Simulation summary

formula	symmetry	case	experimental value	method	remark	result
titanium dioxide-II	Pbcn, #60	copper-on-titanium substitution, 1 in 8	-	DFT (PBEsol)	-	total magnetization of the cell 1 μ_B; maximum local spin moment 0.423 μ_B
Co5Mo3	Cmmm, #65	-	-	DFT (LDA)	-	density of electronic states g(E) within roughly 0.4 eV on either side of the Fermi level 1.067 states/eV per atom
Be2Hf	P6/mmm	-	-	DFT (PBEsol)	-	average volume per atom 12.8 Å^3/atom
Ni2Pd9Te	P4/mmm, #123	neutral palladium vacancy defect (site 4 of 4), 24-atom cell, from the pure elements	-	DFT (PBEsol)	-	defect formation enthalpy ΔHf 0.92 eV
CdBa2Te3	Pnma, #62	-	a = 9.841, b = 4.75, c = 19.101 Å (293 K, diffraction, on the paper's own axes)	DFT (r2SCAN)	-	cell length a 9.938 Å; unit cell dimension b 4.794 Å; lattice constant c 19.30 Å
Pd3Ta	P2_1/m, #11	copper-on-palladium substitution (site 4 of 4), 1 in 24	-	WC	doubtful: it includes the strain energy of another functional's geometry	ΔE_sub 0.80 eV
Bi5InLa2	Cmmm, #65	lead-on-indium substitution, 1 in 4	-	DFT (LDA)	-	density of electronic states g(E) within roughly 0.4 eV on either side of the Fermi level 0.537 states/eV per atom
Nb4Ta4CN3	P3m1, #156	-	-	r2SCAN+SOC	-	density of electronic states g(E) within roughly 0.4 eV on either side of the Fermi level 0.401 states/eV per atom